## B4Se4ClF3 (Amm2)
SevenNet-l3i5+D3(BJ) (machine-learned potential) results
mean atomic volume: 23.1 Å3/atom

## ordered In₀.₂₅Al₀.₇₅N (#160), (0001)-plane biaxial strain: +3.6%
CHGNet 0.3.0 (machine-learned potential) results
mean atomic volume: 12.5 Å3/atom

## Zr3AgAl3Si2 (P-62m)
vdW-DF3-opt1 results
mean atomic volume: 17.3 Å3/atom

## K₂BaMo₂O₈ (#166), -2% strain applied along the [11̄00] axis
DFT-r2SCAN results
mean atomic volume: 17.0 Å3/atom

## MnIrCoGe (F-43m), at 12 GPa
DFT (LDA) results
mean atomic volume: 12.0 Å3/atom

## LiLaSTe (P3m1)
rSCAN results
mean atomic volume: 29.7 Å3/atom

## K₂Lu₄TaNbO₁₂ (#8)
DFT-PBEsol results
mean atomic volume: 13.3 Å3/atom

## TaMoRu4Pt2 (I4/mmm)
DFT-r2SCAN results
mean atomic volume: 14.5 Å3/atom

## BaPt4Ga (F-43m)
DFT-HSE06 results
mean atomic volume: 19.2 Å3/atom

## K₂NaAuO (#123)
SOGGA11 results
mean atomic volume: 33.0 Å3/atom

## Zn₂Ga₃AlO₈ (#166), (0001)-plane biaxial strain: +3%
DFT-r2SCAN results
mean atomic volume: 10.5 Å3/atom

## InVO4 (I41/amd)
DFT-PBEsol results
mean atomic volume: 12.2 Å3/atom
expt.: InVO4 (Cmcm): volume = 13.53 Å³/atom (diffraction)

## ScPdNiIn (#216)
optPBE-vdW results
mean atomic volume: 16.9 Å3/atom

## La₄In₄SeS (#12)
DFT-r2SCAN results
mean atomic volume: 28.8 Å3/atom

## Na2AcLuSe4 (P2/m)
SevenNet-0 (machine-learned potential) results
mean atomic volume: 28.2 Å3/atom

## AgScSe2 (R-3m)
DFT-HSE06 results
mean atomic volume: 26.7 Å3/atom

## L12 TiNi₃ (#221)
DFT-PBEsol results
mean atomic volume: 11.3 Å3/atom
expt.: TiNi3 (P63/mmc): volume = 11.67 Å³/atom (diffraction)

## LaLuCu₂O₂Se₂ (#99)
DFT-r2SCAN results
mean atomic volume: 17.0 Å3/atom

## CuInSiTe₄ (#82)
DFT-r2SCAN results
mean atomic volume: 31.7 Å3/atom

## La₂VAsO₈ (#119)
DFT-PBEsol results
mean atomic volume: 14.9 Å3/atom

## GeTa₃C₃Sn (#38)
DFT-HSE06 results
mean atomic volume: 16.7 Å3/atom

## ordered Ge₀.₇₅Sn₀.₂₅ (#164)
PET-OMat-S (machine-learned potential) results
mean atomic volume: 27.0 Å3/atom

## NaSbSe2 (R-3m), -0.75% biaxial strain in the (11-20) plane
MS0 results
mean atomic volume: 25.4 Å3/atom

## Hf₃Ni (#123)
rev-vdW-DF2 results
mean atomic volume: 18.5 Å3/atom

## CuAuTe₂ (#156)
SevenNet-l3i5 (machine-learned potential) results
mean atomic volume: 27.3 Å3/atom

## Cu₂ZnTiS₄ (#121)
PET-MAD-S 1.6 (machine-learned potential) results
mean atomic volume: 18.8 Å3/atom

## PbLa₂SnO₆ (#146)
SCAN+rVV10 results
mean atomic volume: 15.9 Å3/atom

## Au₃NbSe₃Te (#160)
r2SCAN+D3(BJ)-ATM results
mean atomic volume: 27.9 Å3/atom

## Ti₂MoAlN₂ (#44), at 8 GPa
DFT (LDA) results
mean atomic volume: 11.2 Å3/atom

## BaIn₂PbO₆ (#148)
DFT-PBEsol results
mean atomic volume: 17.4 Å3/atom

## GaAlBi2 (R3m)
DFT-PBEsol results
mean atomic volume: 31.9 Å3/atom

## CuAl₄InO₈ (#160)
DFT-r2SCAN results
mean atomic volume: 10.0 Å3/atom